Computed values

| Crystal | Space group | System | Method | Result | experimental value |
|---|---|---|---|---|---|
| MgBi$_2$O$_4$ | C2/m, No. 12 | at the lattice parameters of CdBi$_2$O$_4$ | HISS | computed smallest direct gap 3.727 eV; hole mass (harmonic mean over directions) 1.285 m_e | - |
| Rb$_2$UO$_4$ (rubidium uranate) | I4/mmm, No. 139 | - | HSE | computed smallest direct gap 4.020 eV; hole mass (harmonic mean over directions) 2.722 m_e | - |
| HgCl$_2$ (mercuric chloride) | Pnma, No. 62 | +3% (100) biaxial strain | evGW0@r²SCAN | computed smallest direct gap 6.016 eV | unstrained HgCl2 (Pnma): band gap = 4.4 eV |
| YTaN$_2$O | P4mm, No. 99 | at 10 GPa | TPSSh | computed smallest direct gap 1.857 eV | YTaN2O (alloy, Pnma) at ambient pressure: band gap = 2.1 eV (diffuse reflectance) |
| K$_2$PbBr$_6$ | I4/m, No. 87 | - | HSE | computed smallest direct gap 1.799 eV; median energy of the optical transitions 7.760 eV | - |
| CsHTe | P2$_1$/m, No. 11 | at 1 GPa | GGA-PBEsol | computed smallest direct gap 1.296 eV | - |
| HAlS$_2$ | Pmn2$_1$, No. 31 | - | HSE06+D3(BJ) | computed smallest direct gap 2.712 eV; median energy of the optical transitions 8.110 eV | - |
| CsRbSb2O5 | P1, triclinic | in the unit cell of CsRbBi2O5 | HSE | computed smallest direct gap 4.287 eV | - |
| Ca$_2$LaSbO$_6$ | P2$_1$/c, No. 14 | - | HSE | computed smallest direct gap 5.733 eV | - |
| C10H10Fe | P21/c | at 4 GPa | DD-r²SCANH | computed smallest direct gap 6.621 eV | - |
| Zn$_7$PbSe$_7$Te | P3m1, No. 156 | - | revPBE0 | computed smallest direct gap 2.365 eV | - |
| defect chalcopyrite mercury gallium selenide | - | uniaxially strained by +1% along [001] | GLLB-SC | computed smallest direct gap 1.841 eV | unstrained HgGa2Se4 (thiogallate, I-4): smallest direct gap = 1.95 eV (300 K, optical) |
| Bi$_2$SbGaS$_6$ | R3m, No. 160 | - | DFT-LDA | computed smallest direct gap 0.599 eV | - |
| Na$_5$H$_4$F | R$\bar{3}$m, No. 166 | -0.5% (0001) biaxial strain | r²SCAN | computed smallest direct gap 5.003 eV | - |
| C12H12As2S2 | P-1 | at 3 GPa | HSE12s | computed smallest direct gap 2.328 eV; hole mass (harmonic mean over directions) 0.966 m_e | - |
| ordered In$_{0.375}$Ga$_{0.125}$Al$_{0.5}$Sb$_{0.125}$As$_{0.875}$ | Pm, No. 6 | +2.4% (100) biaxial strain | r²SCAN0 | computed smallest direct gap 1.619 eV | - |